formula, symmetry, case, method, remark, highest phonon wavenumber at q = 0 (without LO–TO splitting) [cm^-1], expt.
cubic SrTiO3, Pm-3m, +1.2% uniaxial strain along [111], DFT-LDA, without LO-TO splitting, 560, "unstrained SrTiO3 (cubic perovskite, Pm-3m): highest zone-centre phonon = 546 cm⁻¹ (earlier experimental reports)"